C2H10O3S (P21/c): calculated and measured properties

Volume
- calculated, r²SCAN+rVV10: 8.8 Å³/atom
- lab: 9.62 Å³/atom (175 K, diffraction)